Calculated properties

Compound; Symmetry; Case; Functional; Remark; Result; expt.
NbSTe; P-3m1; -; DFT (LDA); doubtful; mean density of states in a window of roughly ±0.4 eV centred on EF 0.819 states/eV per atom; -
CdMn; Pm-3m; -; DFT (LDA); -; "mean density of states in a window of roughly ±0.4 eV centred on EF 0.716 states/eV per atom; largest local magnetic moment (spin contribution) 3.669 Bohr magnetons"; -
VHfSSe3; P3m1; uniaxially strained by -0.5% along [1-100]; PBE+D3(BJ); -; "mean density of states in a window of roughly ±0.4 eV centred on EF 0.433 states/eV per atom; spin polarization near EF 55.88 %; largest local magnetic moment (spin contribution) 1.144 Bohr magnetons; ΔE vs. the undeformed cell 0.197 meV/atom; uniaxial stress (tension positive) -0.506 GPa"; -
TaMo2NbS8; P-6m2; -; DFT (LDA); doubtful; mean density of states in a window of roughly ±0.4 eV centred on EF 0.345 states/eV per atom; -
In4AuNi7; P2/m; +3% shear, axes [100] and [010]; DFT-PBEsol; -; "mean density of states in a window of roughly ±0.4 eV centred on EF 0.702 states/eV per atom; ΔE vs. the undeformed cell 1.509 meV/atom; σ_shear 1.101 GPa"; -
ZnFeAsCl; Cm; (001)-plane biaxial strain: -2.4%; DFT (LDA); doubtful; mean density of states in a window of roughly ±0.4 eV centred on EF 0.949 states/eV per atom; -
bismuth; P4/nmm; -; DFT-PBE; -; mean density of states in a window of roughly ±0.4 eV centred on EF 0.593 states/eV per atom; -
Sn3Ge8Si3; Cm; uniaxially strained by +2.25% along [001]; DFT-PBE; -; "mean density of states in a window of roughly ±0.4 eV centred on EF 0.093 states/eV per atom; ΔE vs. the undeformed cell 2.863 meV/atom; uniaxial stress (tension positive) 1.650 GPa"; -
MoNbTa2Se8; Imm2; (010)-plane biaxial strain: +1.2%; PBE+D3(BJ); doubtful; mean density of states in a window of roughly ±0.4 eV centred on EF 0.583 states/eV per atom; -
CuAl2-type chromium diantimonide; -; ↑↓↑↓ spin stacking of (001) planes; WC; -; "mean density of states in a window of roughly ±0.4 eV centred on EF 0.925 states/eV per atom; largest local magnetic moment (spin contribution) 2.742 Bohr magnetons"; CrSb2 (orthorhombic marcasite, Pnnm): ordered moment 1.9 μB (for Cr, neutron diffraction)
HgCr2S4; Fd-3m; -3% uniaxial strain along [001], other dimensions held; DFT-PBEsol; -; "mean density of states in a window of roughly ±0.4 eV centred on EF 0.104 states/eV per atom; spin polarization near EF 34.26 %; largest local magnetic moment (spin contribution) 2.613 Bohr magnetons; ΔE vs. the undeformed cell 6.486 meV/atom; uniaxial stress (tension positive) -3.692 GPa"; HgCr2S4 (Fd-3m): ordered moment 2.7 μB (for Cr, give or take 0.1, at 1.5 K, by neutron diffraction, on a powder)
Si3C2Ge; P3m1; under 0.5 GPa pressure; GFN1-xTB (tight binding); -; mean density of states in a window of roughly ±0.4 eV centred on EF 0.281 states/eV per atom; -